Crystal	Symmetry	Method	Remark	Result	measured
CuTl3BrCl4	C2/c	r²SCAN+rVV10	the magnetic order is undecided	largest atomic moment 0.51 μB; magnetisation 0.05 T; lead of parallel spins over the best other order 0.5 meV per magnetic atom	-
CoICl	Cc	r²SCAN+U	-	largest atomic moment 2.55 μB; magnetisation 0.00 T; lead of parallel spins over the best other order -25 meV per magnetic atom	-
FeMn3S4	I-42m	r²SCAN	-	largest atomic moment 4.10 μB; magnetisation 0.07 T; lead of parallel spins over the best other order -217 meV per magnetic atom	-
Ni3TiSi2	P6/mmm	r²SCAN	-	largest atomic moment 0.78 μB; magnetisation 0.29 T; size of the spin polarisation at Fermi level 35 %; lead of parallel spins over the best other order 168.8 meV per magnetic atom	-
CaCoN	P4/mmm	r²SCAN	-	largest atomic moment 1.36 μB; magnetisation 0.00 T; lead of parallel spins over the best other order -281 meV per magnetic atom	-
Mn2NaSi2	I4/mmm	r²SCAN	-	largest atomic moment 3.53 μB; magnetisation 0.00 T; size of the spin polarisation at Fermi level 0.0 %; lead of parallel spins over the best other order -130 meV per magnetic atom	-
MnRuO3	R-3	r²SCAN+U	-	largest atomic moment 3.93 μB; magnetisation 0.64 T; lead of parallel spins over the best other order 40 meV per magnetic atom	-
Rh3Gd5	P6_3/mcm	r²SCAN	-	largest atomic moment 7.17 μB; magnetisation 2.26 T; size of the spin polarisation at Fermi level 37 %; lead of parallel spins over the best other order 6 meV per magnetic atom	-
Co2SiO4 (cobalt(II) orthosilicate)	Pmn2_1	r²SCAN+U	-	largest atomic moment 2.52 μB; magnetisation 0.00 T; lead of parallel spins over the best other order -18 meV per magnetic atom	Co2SiO4 (Pnma): ordered moment 3.9 μB (for Co, 4.2 K, Co1 (4a) site, neutron diffraction)
CoNiF6	P2_1/c	r²SCAN+U	-	largest atomic moment 3.09 μB; magnetisation 0.00 T; lead of parallel spins over the best other order -14 meV per magnetic atom	-
Co2Cs2O5	R-3m	r²SCAN+U	-	largest atomic moment 2.78 μB; magnetisation 0.00 T; lead of parallel spins over the best other order -534 meV per magnetic atom	-
Pm4CaS4	P3m1	r²SCAN+rVV10	4f moments left out	largest atomic moment 0.08 μB; magnetisation 0.00 T; size of the spin polarisation at Fermi level 19 %; lead of parallel spins over the best other order 77 meV per magnetic atom	-
Zr2MnNS2	P-3m1	r²SCAN+rVV10	-	largest atomic moment 4.21 μB; magnetisation 0.59 T; size of the spin polarisation at Fermi level 22 %; lead of parallel spins over the best other order 7 meV per magnetic atom	-
Gd2C (digadolinium carbide)	R-3m	r²SCAN	-	largest atomic moment 7.09 μB; magnetisation 2.56 T; size of the spin polarisation at Fermi level 2 %; lead of parallel spins over the best other order 30 meV per magnetic atom	saturation moment per atom 5.2 μB (anti-CdCl2-type layered rhombohedral, single crystal, 2 K, vibrating sample magnetometry)
Co2EuLaO6	Pmn2_1	r²SCAN	-	largest atomic moment 6.05 μB; magnetisation 0.64 T; lead of parallel spins over the best other order 7 meV per magnetic atom	-
Al3FeO6	Pna2_1	r²SCAN+U	-	largest atomic moment 3.85 μB; magnetisation 0.00 T; lead of parallel spins over the best other order -50 meV per magnetic atom	-
GdCs5Se4	Pmmn	PBE	-	largest atomic moment 6.93 μB; magnetisation 0.16 T; lead of parallel spins over the best other order 0.0 meV per magnetic atom	-
NbCoCl6	R3	r²SCAN+U	-	largest atomic moment 2.65 μB; magnetisation 0.00 T	-
inverse trirutile WCr2O6	-	r²SCAN+U+rVV10	-	largest atomic moment 2.39 μB; magnetisation 0.00 T; lead of parallel spins over the best other order -11 meV per magnetic atom	ordered moment 2.14 μB (for Cr, 4.2 K)
Cu3SrO4	P4/mmm	r²SCAN+rVV10	the magnetic order is undecided	largest atomic moment 0.63 μB; magnetisation 0.00 T; lead of parallel spins over the best other order -41 meV per magnetic atom	-
MnLiF4	P2_1/c	r²SCAN+U	the magnetic order is undecided	largest atomic moment 3.28 μB; magnetisation 0.71 T; lead of parallel spins over the best other order 0.0 meV per magnetic atom	-
Pt2CsO6	Fd-3m	r²SCAN	the magnetic order is undecided	largest atomic moment 0.41 μB; magnetisation 0.27 T; size of the spin polarisation at Fermi level 75 %; lead of parallel spins over the best other order 4 meV per magnetic atom	-
PdVBr4	P2/m	r²SCAN	the magnetic order is undecided	largest atomic moment 2.44 μB; magnetisation 0.07 T; size of the spin polarisation at Fermi level 100 %	-
MoCrCl6	R3	r²SCAN+rVV10	the magnetic order is undecided	largest atomic moment 2.77 μB; magnetisation 0.38 T; lead of parallel spins over the best other order 0.0 meV per magnetic atom	-